Computed values

| Crystal | Symmetry | Method | Volume [Å³ per atom] | experimental value |
|---|---|---|---|---|
| SnTe | P63/mmc | r2SCAN | 33.0 | SnTe (Fm-3m): volume 31.45 Å³/atom (diffraction) |